Computed values

Within r²SCAN+rVV10, MoReS2Te2 [Pm] (remark: doubtful: it includes the strain energy of another functional's geometry) is found to have a ΔEf of -0.41 eV atom⁻¹.

Na6ZnGa2 intermetallic [No. 166] was studied in GGA-PBE, where its ΔEf equals -0.01 eV atom⁻¹.

barium silver sulfide (BaAg2S2) [No. 164] was studied in GGA-PBE, where its ΔEf equals -0.87 eV atom⁻¹.

hafnium molybdenum nitride (HfMo2N3) [No. 71] was studied in SevenNet-0 (machine-learned potential), where its ΔEf equals -0.83 eV atom⁻¹.

GaVO4 [Cmmm] was studied in GGA-PBE, where its ΔEf equals -1.99 eV atom⁻¹.

Pb3VPO8 [No. 160] was studied in r²SCAN (remark: doubtful: it includes the strain energy of another functional's geometry), where its ΔEf equals -2.11 eV atom⁻¹.

Within PET-OMAD-S (machine-learned potential), spinel Y2CdSe4 is found to have a ΔEf of -1.51 eV atom⁻¹.

tetragonal PTO was studied in r²SCAN, where its ΔEf equals -2.59 eV atom⁻¹. Experiment gives it a formation enthalpy of -1195 kJ/mol (298 K).

MoSn2 intermetallic [No. 180] was studied in DFT-LDA (remark: doubtful: it includes the strain energy of another functional's geometry), where its ΔEf equals 0.10 eV atom⁻¹.

Within GGA-PBEsol, tungsten molybdenum vanadium sulfide (WMo2VS8) [No. 25] (remark: doubtful: it includes the strain energy of another functional's geometry) is found to have a ΔEf of -0.96 eV atom⁻¹.

Ge2CTe6 [No. 21] was studied in MACE-MPA-0 (machine-learned potential), where its ΔEf equals 0.45 eV atom⁻¹.

Within revPBE, AgF2 (silver difluoride) [No. 14] (remark: doubtful: it includes the strain energy of another functional's geometry) is found to have a ΔEf of -1.06 eV atom⁻¹. Experimentally, AgF2 (Pbca) has a formation enthalpy of -354 kJ/mol, or -1.22 eV/atom (298.15 K).

Within GGA-PBEsol, samarium gold silver antimonide (Sm2AuAgSb4) [No. 115] (remark: not the ground state) is found to have a ΔEf of -0.69 eV atom⁻¹.

B2 YZn was studied in PET-OMat-S (machine-learned potential), where its ΔEf equals -0.37 eV atom⁻¹. Experiment gives it a formation enthalpy of -89.7 kJ/mol (give or take 0.023, extrapolated from higher temperatures, at 298 K, from the vapour pressure of zinc).

MgCdZn2O4 [P3m1] (P3m1 order with 10% unlike pairs) was studied in MACE-MPA-0 (machine-learned potential), where its ΔEf equals -1.74 eV atom⁻¹.

Within PET-OMat-S (machine-learned potential), K2BiSbTe4 [No. 12] is found to have a ΔEf of -0.58 eV atom⁻¹.

Within GGA-PBE, ScZn2Se3F [No. 187] (remark: doubtful: it includes the strain energy of another functional's geometry) is found to have a ΔEf of -1.28 eV atom⁻¹.

SbB5N6 [No. 155] was studied in PET-OMat-S (machine-learned potential) (remark: doubtful: it includes the strain energy of another functional's geometry), where its ΔEf equals -0.50 eV atom⁻¹.

Within GGA-PBE, Mn6InSn intermetallic [No. 187] (remark: not the ground state) is found to have a ΔEf of 0.20 eV atom⁻¹.

yttrium aluminum selenide (YAlSe3) [No. 167] was studied in r²SCAN (remark: doubtful: it includes the strain energy of another functional's geometry), where its ΔEf equals -1.37 eV atom⁻¹.

Within DFT-LDA, InGaAsBi [No. 25] is found to have a ΔEf of -0.07 eV atom⁻¹.

potassium gold bismuth iodide (K2AuBiI6) [No. 225] was studied in GGA-PBE (remark: doubtful: it includes the strain energy of another functional's geometry), where its ΔEf equals -0.82 eV atom⁻¹.

MnFeCo2Ni4 intermetallic [No. 25] was studied in GGA-PBE, where its ΔEf equals -0.06 eV atom⁻¹.

Within GGA-PBEsol, lead mercury iodide (Pb2HgI6) [No. 156] (remark: doubtful: it includes the strain energy of another functional's geometry) is found to have a ΔEf of -0.69 eV atom⁻¹.

Cd3Se2Te [P63mc] was studied in r²SCAN, where its ΔEf equals -0.67 eV atom⁻¹.

Within PW91, Ag2Au7Sn2Bi intermetallic [No. 156] (remark: doubtful: it includes the strain energy of another functional's geometry) is found to have a ΔEf of -0.02 eV atom⁻¹.

hafnium aluminum carbide (Hf3Al3C5) [No. 194] was studied in PET-OMat-S (machine-learned potential), where its ΔEf equals -0.64 eV atom⁻¹.

ordered AlAs0.5Sb0.5 [No. 156] was studied in GGA-PBEsol (remark: doubtful: it includes the strain energy of another functional's geometry), where its ΔEf equals -0.23 eV atom⁻¹.

Ni4Mn3Al intermetallic [No. 229] was studied in GGA-PBE (remark: doubtful: it includes the strain energy of another functional's geometry), where its ΔEf equals -0.27 eV atom⁻¹.

Fe2SeO6 [P321] was studied in PBE+U, where its ΔEf equals -1.41 eV atom⁻¹.

Within MACE-MPA-0 (machine-learned potential), K2MgC2O6 [No. 166] is found to have a ΔEf of -2.07 eV atom⁻¹.

ordered Sn0.25Ge0.75O2 [No. 12] was studied in GGA-PBE, where its ΔEf equals -1.58 eV atom⁻¹.